Computed values

cubic Rb2CuRhCl6 in Fm-3m; HSEsol; calculated E_g^dir 2.03 eV; ρ 4.04 g cm⁻³; E_compound − E_competing phases 37 meV per atom
triclinic Na8Sr3MgNi4F24 in P1; r2SCAN+U; ρ 3.82 g cm⁻³; E_compound − E_competing phases 32 meV per atom
K2Te in Fm-3m; PBE; formation enthalpy -1.04 eV atom⁻¹
Cs2ZnSiS4 in C2; PBEsol, Reuss's bound at 300 K; Reuss lower bound on the bulk modulus at T = 300 K from GGA-PBEsol 12 GPa
orthorhombic Bi2WO6 in Aea2; r²SCAN; volume 13.9 Å3/atom [experiment: Bi2WO6 (Pca21): volume 13.53 Å³/atom (296 K, diffraction)]
monoclinic Sr2MnIF5 in C2/m; r²SCAN; ρ 4.59 g cm⁻³; E_compound − E_competing phases 117 meV per atom; cohesive energy of the solid 4.72 eV atom⁻¹
rhombohedral K3O(OH) in R3c; HSE06; calculated band-gap energy 3.17 eV
monoclinic HgTi2N2Cl4 in Pc; r2SCAN+rVV10; magnetization M 0.00 Bohr magnetons per atom
orthorhombic ScCoAl in Pnma; r²SCAN; magnetization M 0.00 Bohr magnetons per atom
tetragonal CsNaIn2Te4 in P4/nbm; HSE06; calculated band-gap energy 1.49 eV
orthorhombic CsFeS2 in Immm; r2SCAN+rVV10; formation enthalpy -1.10 eV atom⁻¹
tetragonal LaMnSbO in P4/nmm; PBE; formation enthalpy -1.70 eV atom⁻¹
tetragonal RbCdBr3 in I4/mcm; HSE06; calculated band-gap energy 2.51 eV
orthorhombic NaReO4 in Cmcm; r2SCAN+rVV10; volume 15.6 Å3/atom
Li15Sb2As3 in Cmcm; r2SCANh; volume 17.4 Å3/atom
monoclinic CoNi14In7 in C2/m; PBEsol; largest atom-resolved magnetic moment 1.39 μ_B; spontaneous magnetization 0.00 T; absolute DOS spin polarization at E_F 0.0 %; FM stabilisation energy against the most favourable competing order -4 meV per magnetic atom
monoclinic Rb2CrTiCl6 in C2/m; r2SCAN+U+rVV10 (remark: the magnetic order is undecided); magnetization M 0.00 Bohr magnetons per atom
cubic MgTe in F-43m; HSE06; calculated band-gap energy 3.28 eV [experiment: band gap 3.5 eV (quoted in the Experimental column of Table 1)]
Mg5CdS6 in R3; r2SCANh; formation enthalpy -1.54 eV atom⁻¹
scheelite-type BaWO4; PBE; formation enthalpy -2.68 eV atom⁻¹ [experiment: formation enthalpy -407 kcal/mol (298 K)]
rhombohedral SrHfAs2 in R-3m; r²SCAN; ρ 7.01 g cm⁻³; E_compound − E_competing phases -107 meV per atom; cohesive energy of the solid 4.80 eV atom⁻¹; N(E_F) 0.10 per eV per atom
monoclinic CeCoC2 in Cc; r²SCAN (remark: the magnetic order is undecided); magnetization M 0.00 Bohr magnetons per atom
KCaBi in P4/nmm; HSEsol; calculated E_g^dir 1.61 eV; calculated SOC-corrected band gap 1.16 eV; ρ 4.00 g cm⁻³; E_compound − E_competing phases -52 meV per atom
trigonal Pa2C2Te in P-3m1; r²SCAN; formation enthalpy -0.79 eV atom⁻¹